DFT results

manganese bismuth telluride (R-3m) by optB88-vdW -> heat of formation -0.18 eV/atom
NbNi3 (Pmmn) by BEEF-vdW -> heat of formation -0.29 eV/atom; vs measured: formation enthalpy = -0.33 eV per atom (give or take 0.049, by calorimetry)
Ce3Al (P63/mmc) by PBE0 -> heat of formation -0.32 eV/atom; vs measured: formation enthalpy = -108 kJ/mol (powder, 300 K, direct isoperibol calorimetry)
chalcopyrite silver gallium diselenide (I-42d) by rev-vdW-DF2 -> heat of formation -0.40 eV/atom; vs measured: formation enthalpy = -239.4 kJ/mol (298 K, EMF)
MnP-type PtGe (Pnma) by BLYP -> heat of formation -0.39 eV/atom; vs measured: formation enthalpy = -90.79 kJ/mol (direct synthesis calorimetry)
K3SmAs2S8 (C2/c) by rVV10 -> heat of formation -0.95 eV/atom
monoclinic tungsten dioxide by HSE06, corrected for spin-orbit coupling -> heat of formation -1.87 eV/atom; vs measured: formation enthalpy = -589.6 kJ/mol, or -2.037 eV/atom (298 K, Kubaschewski thermochemical tables)
Ni2TaAl (Fm-3m) by PBEsol -> heat of formation -0.47 eV/atom
monoclinic CuF2 (P21/c) by vdW-DF3-opt2 -> heat of formation -1.61 eV/atom; vs measured: formation enthalpy = -544 kJ/mol (298 K, thermochemical tables)
strontium yttrium niobate (P2_1/c) by PBE0 -> heat of formation -3.23 eV/atom
cubic strontium chloride by B3LYP -> heat of formation -2.77 eV/atom; vs measured: formation enthalpy = -828.4 kJ/mol (298 K)
L12 Mn3Ir by rev-vdW-DF2 -> heat of formation -0.20 eV/atom
Pb3(B3O7)(NO3) (Pnma) by rev-vdW-DF2 -> heat of formation -1.71 eV/atom
vacancy-ordered double perovskite cesium hexaiodotellurate by rev-vdW-DF2 -> heat of formation -0.85 eV/atom
NaYbS2 (R-3m) by HSE06, corrected for spin-orbit coupling -> heat of formation -1.87 eV/atom
BiTeCl (P63mc) by LAK -> heat of formation -0.71 eV/atom; vs measured: formation enthalpy = -165.2 kJ/mol (298 K, from decomposition vapour pressure data)
C15 ScIr2 by PBE0 -> heat of formation -0.82 eV/atom; vs measured: formation enthalpy = -198.9 kJ/mol (powder, direct synthesis calorimetry)
YbCl2 (Pbca) by rev-vdW-DF2 -> heat of formation -2.44 eV/atom; vs measured: formation enthalpy = -191.1 kcal/mol (298 K)
layered lithium cobaltate (R-3m) by PBE+U -> heat of formation -1.69 eV/atom; vs measured: formation enthalpy = -678.1 kJ/mol, or -1.757 eV/atom (powder, 298 K, high-temperature oxide melt drop solution calorimetry)
HoIr (Pm-3m) by r²SCANh -> heat of formation -1.02 eV/atom; vs measured: formation enthalpy = -161 kJ/mol (298 K, high temperature calorimetry)
KOs2O6 (Fd-3m) by PBEsol -> heat of formation -1.27 eV/atom
chalcanthite (CuSO4·5H2O) by r²SCAN+D4 -> heat of formation -1.13 eV/atom; vs measured: formation enthalpy = -2279.6 kJ/mol for CuSO4(H2O)5 (chalcanthite, 298.15 K)
β-MnS (F-43m) by HSE06 -> heat of formation -1.21 eV/atom; vs measured: formation enthalpy = -47.6 kcal/mol (β, sphalerite, 298 K)
CrB-type scandium monosilicide by PBE0 -> heat of formation -0.86 eV/atom